We ran TM on FrAu3S2 (space group P-3m1) and found that its volume is 27.6 Å^3/atom.
We ran PET-MAD-S 1.6 (machine-learned potential) on Nb$_2$MoTaTi$_2$C$_6$ (space group C2) (under biaxial strain of -0.5% in the (001) plane) and found that its volume is 10.6 Å^3/atom.
When CrIrSe (space group Cmcm) is calculated with r²SCAN+D3(BJ), the volume is 17.6 Å^3/atom.
Measurements on AgCsBr2 (Cmcm) find a volume of 33.86 Å³/atom (diffraction). When AgCsBr$_2$ (space group R-3m) is calculated with PBEsol, the volume is 31.8 Å^3/atom.
When InAlSb$_2$ (space group P-4m2) is calculated with SCAN+rVV10, the volume is 31.6 Å^3/atom.
When Ag2SrSnCl6 (space group R3) is calculated with HSE06, the volume is 28.5 Å^3/atom.
When CdI2-type hafnium(IV) selenide (-1% [0001] uniaxial strain) is calculated with PET-OMat-S+D3(BJ) (machine-learned potential), the volume is 24.1 Å^3/atom.
We ran PBEsol on TiSc$_2$GeO$_7$ (space group Cm) and found that its volume is 12.7 Å^3/atom.
We ran HSE06 on Zr$_2$N$_2$Se (space group P6$_3$/mmc) (at a pressure of 8 GPa) and found that its volume is 14.5 Å^3/atom.
When GaCaBa$_2$O (space group P4/mmm) is calculated with PBEsol, the volume is 27.8 Å^3/atom.
When ZrZn2Ga (space group P4/mmm) is calculated with optB86b-vdW, the volume is 16.4 Å^3/atom.
When BaLiSi (space group P63/mmc) is calculated with PBEsol, the volume is 27.4 Å^3/atom.